Simulation summary

compound; space group; case; method; remark; result; lab value
B2 TiOs; Pm-3m; -; r2SCAN; -; lattice constant a 3.081 angstrom; a = 3.07 Å (CsCl type)
wz-AlN with a cation-site Sc concentration of 16.7%; -; no applied stress, one SQS realization with cell contents Al40Sc8N48; LDA; -; "a 3.163 angstrom; c 4.953 angstrom"; -
wurtzite-structure GaN containing 4.17 at.% zinc and 4.17 at.% tin relative to total cations; -; no applied stress, one SQS realization with cell contents Ga44Zn2Sn2N48; r²SCAN+rVV10; not checked against measurements; "a 3.193 angstrom; c 5.198 angstrom"; -
CaPtAs; I41md; -; r2SCAN; -; "lattice constant a 4.194 angstrom; lattice constant c 43.898 angstrom"; a = 4.18, c = 43.7 Å (tetragonal noncentrosymmetric CaPtAs type, x-ray diffraction)